According to r²SCAN+U, trigonal iron gallium fluoride (FeGa2F9) (P-3m1) has a formation enthalpy of -2.80 eV/atom.
According to optB86b-vdW, Ho2O3 (R-3c) (remark: 4f moments left out) has a net spin moment of 0.00 μB per atom.
At the r²SCAN+rVV10 level, tetragonal Ba2OTe (P4/nmm) shows a mean atomic volume of 31.7 Å³/atom. Experiment gives it a volume of 31.49 Å³/atom (200 K, diffraction).
According to r2SCAN, cubic nickel protactinium sulfide (Ni3PaS4) (Pm-3n) has a mean atomic volume of 15.9 Å³/atom.